First-principles data

compound	space group	system	experiment	method	remark	result
SrZrNi2Sb2	R3m	-	-	PBEsol	-	calculated bandgap energy 0.00 eV
Au3Cd4	I4/mmm, #139	-	-	PET-OMat-S (machine-learned potential)	without LO-TO splitting	top zone-centre optical mode 143 cm^-1
Co3AlS4	I-42m	-	-	BLYP	-	N(E) within ~0.2 eV of E_F 0.734 states/eV per atom; DOS spin polarization near E_F -2.29 %; maximum local spin moment 1.968 Bohr magnetons
Mg4AlGaO7	P63/mmc, #194	-	-	HSE06	doubtful: it includes the strain energy of another functional's geometry	formation energy -2.62 eV/atom
AgCu2GaTe4	I-42m, #121	-	-	rVV10	-	N(E) within ~0.2 eV of E_F 0.584 states/eV per atom
Co3NiAl2	Cm, #8	-	-	HSE06	doubtful	formation energy -0.38 eV/atom
XeF2	I4/mmm	at 8 GPa	-	HSE06+D3	without LO-TO splitting	top zone-centre optical mode 540 cm^-1
Bi2Te3	Fdd2, #43	(100) biaxial strain, ε = +2%	unstrained Bi2Te3 (rhombohedral tetradymite, R-3m): band gap = 0.13 eV (earlier experiments)	HSE06	-	calculated bandgap energy 0.71 eV
monoclinic WO3	P21/c, #14	-	volume = 13.24 Å³/atom (diffraction)	HSE06	-	V/N 13.7 A^3/atom
ZrTeHI	R3m, #160	-	-	r2SCAN+rVV10+SOC	-	m_h* (harmonic average over directions) 0.594 m₀
Rh2Pt3	R-3m, #166	-	-	PET-OMat-S (machine-learned potential)	-	formation energy -0.02 eV/atom
Sn3As4	P-43m, #215	-	-	PBEsol	without LO-TO splitting	top zone-centre optical mode 220 cm^-1
ScPd2Ga4	R-3m, #166	-	-	PBEsol+DMFT	-	long-time d-shell moment in the paramagnet (maximum over sites) 0.017 Bohr magnetons; max. d-shell μ_inst 0.781 Bohr magnetons; QP mass enhancement 1.008
Ga2Al4P3Sb3	P-4m2, #115	(001) biaxial strain, ε = -2.4%	-	HSE06	-	V/N 23.8 A^3/atom
GeSc2S2Te2	Imm2	-	-	r²SCAN	-	V/N 25.2 A^3/atom
Ga2AlN3	Cm, #8	Cm atomic arrangement with 39% mixed pairs	-	MACE-MPA-0 (machine-learned potential)	-	formation energy -0.84 eV/atom
Y4SSe5	C2/m	-	-	r²SCAN	-	crystal density 4.593 g/cc; average nearest-neighbor distance 2.784 Å; unit-cell edge length a 17.77 Å; lattice parameter b 4.071 Å; unit-cell edge length c 8.143 Å; lattice parameter β (conventional cell) 106.1 °
Ba3ScO	Pm-3m, #221	-	-	SCAN	-	N(E) within ~0.2 eV of E_F 1.559 states/eV per atom
Au6GeSO8	I41/amd	on the lattice of Ag6GeSO8	-	r²SCAN	-	N(E) within ~0.4 eV of E_F 0.281 states/eV per atom
AlAuB4	P6/mmm, #191	-	-	LDA	-	formation energy 0.25 eV/atom
Mo3MnSn2C2	P3m1, #156	using the Mo3MnGa2C2 cell parameters	-	PBEsol+DMFT	-	long-time d-shell moment in the paramagnet (maximum over sites) 0.851 Bohr magnetons; max. d-shell μ_inst 2.086 Bohr magnetons; QP mass enhancement 1.513
Nb3Fe2Au	P4/mmm, #123	-	-	PBEsol	-	formation energy -0.09 eV/atom
V2CoIrSi2	P-4m2, #115	-	-	HLE17	-	m_h* (harmonic average over directions) 0.487 m₀
ZrCrSi4C6	Pmm2, #25	ε_[001] = -3%, uniaxial	-	r²SCAN	-	calculated bandgap energy 0.00 eV
InGa6As7	R3, #146	using the InGa6P7 cell parameters	-	r²SCAN	-	m_e* 0.36 m₀
ScB2YN4	Pmm2, #25	-	-	SOGGA	-	calculated bandgap energy 0.00 eV
CsRbBa2P2	P-4m2	-	-	PBEsol	without LO-TO splitting	top zone-centre optical mode 206 cm^-1
B3Sb2As	P3m1, #156	-	-	HSE06	-	m_e* 0.29 m₀
AlAg5Zn2	I4/mmm, #139	-	-	PBEsol	doubtful: the k-mesh, or the interpolation on it, may be too coarse	N(E) within ~0.2 eV of E_F 0.229 states/eV per atom
Au7In2Ga2	C2/m	-1.5% biaxial strain in the (001) plane	-	PBEsol	-	N(E) within ~0.4 eV of E_F 0.302 states/eV per atom; average in-plane stress (σ_xx + σ_yy)/2 (tensile > 0) -1.198 GPa
Mo3W3Si2	R32, #155	(0001) biaxial strain, ε = +1%	-	SevenNet-l3i5 (machine-learned potential)	-	V/N 15.3 A^3/atom
LiLuRhSb	F-43m, #216	-	-	r²SCAN	-	V/N 17.4 A^3/atom